Simulation summary

NiP₂ (Pnnm) | DFT-r2SCAN | volume 13.7 Å³/atom [measured: NiP2 (C2/c): volume = 14.59 Å³/atom (diffraction)]